## As2O5 (space group P212121)
SCAN results
lattice constant a: 4.638 Å
b-axis lattice constant: 8.405 Å
cell parameter along the c axis: 8.727 Å
measured: a = 4.626, b = 8.45, c = 8.646 Å (diffraction, on the paper's own axes)

## spinel Sn$_{3}$N$_{4}$ (space group Fd-3m, #227)
DFT (PBEsol) results
lattice constant a: 9.041 Å
measured: a = 9.037 Å (γ, spinel)